DFT results

| Crystal | Space group | System | observed | Functional | Remark | Result |
|---|---|---|---|---|---|---|
| Hf5C2N3 | C2/m, monoclinic | substitutional S impurity at the N site (S_N) (site 1 of 2), 1 in every 9 substituted | - | DFT (PBEsol) | - | electronic density of states near the Fermi level (within about 0.4 eV) 0.235 states/eV per atom |
| Hf2GeSiTe2 | P-4m2, tetragonal | substitutional Ta impurity at the Hf site (Ta_Hf), 1 in every 8 substituted | - | DFT (PBEsol) | - | electronic density of states near the Fermi level (within about 0.4 eV) 0.244 states/eV per atom |
| delta3-MoN | - | neutral interstitial O (O_i), simulation box of 32 atoms | - | DFT (LDA) | - | electronic density of states near the Fermi level (within about 0.4 eV) 0.448 states/eV per atom |
| PtTe2 | C2/m, monoclinic | - | PtTe2 (P-3m1): plasma energy = 3.43 eV (in the basal plane, 10 K, Drude-Lorentz fit to infrared conductivity) | PBE+D3(BJ) | - | electronic density of states near the Fermi level (within about 0.4 eV) 0.384 states/eV per atom; unscreened plasma energy averaged over polarisation directions 4.947 eV; product of resistivity and electron mean free path, averaged over directions 15.70 10⁻¹⁶ Ω m² |
| beta-Sn | - | substitutional Al atom (Al_Sn), 12.5% Al substitution | - | DFT (LDA) | - | electronic density of states near the Fermi level (within about 0.4 eV) 0.454 states/eV per atom |
| La3InN | P4/mmm, tetragonal | substitutional Bi impurity at the In site (Bi_In), 16.7% Bi doping, -1.2% biaxial strain in the (001) plane | - | DFT (PBEsol) | - | electronic density of states near the Fermi level (within about 0.4 eV) 0.544 states/eV per atom |
| LiFeP | P4/nmm | Mo substituting for Fe, 1 in 8 | - | DFT (PBEsol) | - | electronic density of states near the Fermi level (within about 0.4 eV) 0.549 states/eV per atom; DOS spin polarization near EF -13.64 %; net μ_spin per cell 1.988 μ_B; largest atomic spin magnetic moment 0.436 μ_B |
| C54 TiSi2 | Fddd, orthorhombic | substitutional Nb impurity at the Ti site (Nb_Ti), 12.5% Nb substitution | - | DFT (PBEsol) | - | electronic density of states near the Fermi level (within about 0.4 eV) 0.312 states/eV per atom |
| VNbC2 | P-6m2, hexagonal | - | - | DFT (r2SCAN) | - | electronic density of states near the Fermi level (within about 0.4 eV) 0.518 states/eV per atom; DOS spin polarization near EF 11.71 %; largest atomic spin magnetic moment 0.634 μ_B |
| Ti4Co7Ge6 | Im-3m, cubic | - | - | DFT (r2SCAN) | doubtful | electronic density of states near the Fermi level (within about 0.4 eV) 0.500 states/eV per atom |
| SnGe | F-43m, cubic | neutral Sn vacancy (V_Sn), simulation box of 32 atoms | - | revPBE | - | electronic density of states near the Fermi level (within about 0.4 eV) 0.324 states/eV per atom |
| Si4CGe3 | Amm2, orthorhombic | substitutional Sb impurity at the Ge site (Sb_Ge) (site 2 of 2), 1 in every 12 substituted | - | AM05 | - | electronic density of states near the Fermi level (within about 0.4 eV) 0.140 states/eV per atom |